formula	space group	case	functional	remark	result	experiment
trigonal CuZn2O3	P3m1	-	GGA-PBE	-	largest local magnetic moment (spin contribution) 0.151 μ_B	-
hexagonal Cu2Mn3NbO8	P63mc	-	r²SCAN	-	largest local magnetic moment (spin contribution) 4.000 μ_B	-
triclinic Ni3As4O14	P-1	-	r²SCAN	-	largest local magnetic moment (spin contribution) 1.880 μ_B	-
HfTiTa2O8	C222	-	DFT-LDA	-	largest local magnetic moment (spin contribution) 0.840 μ_B	-
orthorhombic Li2ZnFeF7	Ima2	-	r²SCAN	-	largest local magnetic moment (spin contribution) 4.290 μ_B	-
tetragonal BiMnCrO6	P42nm	-	r²SCAN	-	largest local magnetic moment (spin contribution) 2.840 μ_B	-
orthorhombic Ca2CoNi6P4	Pmn21	-	GGA-PBE	-	largest local magnetic moment (spin contribution) 0.000 μ_B	-
Rb3VO3	P21/c	-	PBE+U	-	largest local magnetic moment (spin contribution) 1.790 μ_B	-
tetragonal Sr2NiTeO6	I4/m	-	r²SCAN	-	largest local magnetic moment (spin contribution) 1.680 μ_B	-
Hf2TiTaO8	P2	-	GGA-PBEsol	-	largest local magnetic moment (spin contribution) 0.600 μ_B	-
Cd3Mn2Te5	R-3m	spins ferromagnetic	HSE	-	largest local magnetic moment (spin contribution) 4.496 μ_B	-
Cs4FeO3	P-1	-	PBE+U	-	largest local magnetic moment (spin contribution) 3.660 μ_B	-
orthorhombic Mn3Sn3SiO8	Cmc21	-	r²SCAN	-	largest local magnetic moment (spin contribution) 4.430 μ_B	-
R-phase BiFeO3	-	ε_biax = +2.4% in the (0001) plane, all other strains zero	GGA-PBEsol	-	largest local magnetic moment (spin contribution) 3.664 μ_B; mean in-plane stress σ∥ (positive = tensile) 7.601 GPa	unstrained BiFeO3 (rhombohedrally distorted perovskite, R3c): ordered moment 4.11 μB (single crystal, for Fe)
La2TiNiO6	P4/mmm	-	LDA+U	doubtful	largest local magnetic moment (spin contribution) 1.703 μ_B	La2TiNiO6 (P21/c): ordered moment 2.05 μB (for Ni, 1.5 K, neutron powder diffraction)
Rb2K4Ni2O5	P42/mnm	-	PBE+U	-	largest local magnetic moment (spin contribution) 1.590 μ_B	-
tetragonal Hf4NiAs	P4/mcc	-	GGA-PBE	-	largest local magnetic moment (spin contribution) 0.000 μ_B	-
cubic Ti6Co8Ni8Ge7	Fm-3m	-	GGA-PBE	-	largest local magnetic moment (spin contribution) 0.000 μ_B	-
Sr3Fe8B6	Fmmm	-	GGA-PBE	-	largest local magnetic moment (spin contribution) 1.550 μ_B	-
tetragonal Ba2BiVO6	P4/mmm	-	HSE	-	largest local magnetic moment (spin contribution) 0.782 μ_B	-
cubic CoTi	Pm-3m	-	GGA-PBE	doubtful	largest local magnetic moment (spin contribution) 0.000 μ_B; spin polarisation near the Fermi level 26.46 %	-
monoclinic CuCrOS	Pm	shear strain of +3.6% between the [010] and [100] directions	GGA-PBE	-	largest local magnetic moment (spin contribution) 2.998 μ_B	-
tetragonal Pb2TiTaO6	P4/mmm	+1% uniaxial strain parallel to [100]	GGA-PBEsol	doubtful	largest local magnetic moment (spin contribution) 0.348 μ_B	-
TiVO4	I-4m2	started as F222	HSE03	-	largest local magnetic moment (spin contribution) 0.889 μ_B	-